DFT results

alpha-lithium gallium oxide was studied in SevenNet-l3i5 (machine-learned potential), where its V/N equals 9 Å3/atom. Experiment gives LiGaO2 (Pna21) a volume of 10.75 Å³/atom (diffraction). Within DFT-HSE06, Ag1 Ba1 Ge1 Na1 Se4 (I-4, tetragonal) is found to have a V/N of 28 Å3/atom. Within MACE-MPA-0 (machine-learned potential), Co4 La3 Y1 (Imm2, orthorhombic) is found to have a V/N of 22 Å3/atom. Within DFT-HSE06, Hf2Ir2BiSb (P-4m2) is found to have a V/N of 21 Å3/atom.